Calculated properties

1. B4NPAs2 [Pmm2, #25]: DFT (LDA) volume per atom 14.6 Å3/atom
2. Ta2WPtSi4 [Pm, #6], [010] axis strained uniaxially by +0.75%: PET-OMAD-S (machine-learned potential) volume per atom 14.8 Å3/atom
3. GeSc2Se2Te2 [I-4m2, #119], [100] axis strained uniaxially by +1%: PET-OMAD-S (machine-learned potential) volume per atom 25.8 Å3/atom
4. Li2MnNbO4 [Imma, #74], biaxially strained by +1.5% in the (010) plane: MACE-MPA-0 (machine-learned potential) volume per atom 10.7 Å3/atom
5. Li2NbBiO6 [R3, #146]: SevenNet-l3i5 (machine-learned potential) volume per atom 12.4 Å3/atom
6. hcp Y [P63/mmc, #194]: DFT-PBEsol volume per atom 31.3 Å3/atom; vs expt.: volume = 33.79 Å³/atom (diffraction)
7. melilite-type Sr2MgGe2O7: DFT-PBEsol volume per atom 14.7 Å3/atom
8. ZrTa3Si4 [Pm, #6]: DFT-PBE volume per atom 16.0 Å3/atom
9. Li2PbSn [P4/mmm, #123], [110] axis strained uniaxially by +1.5%: MACE-MPA-0 (machine-learned potential) volume per atom 21.9 Å3/atom
10. WMo3N4 [P-3m1]: DFT (LDA) volume per atom 9.7 Å3/atom
11. Cs2Sn2Cl3Br3 [Pmm2], -1.2% biaxial strain in the (001) plane: DFT-PBEsol volume per atom 35.5 Å3/atom
12. Ga3N2P [P3m1]: MACE-MPA-0 (machine-learned potential) volume per atom 14.3 Å3/atom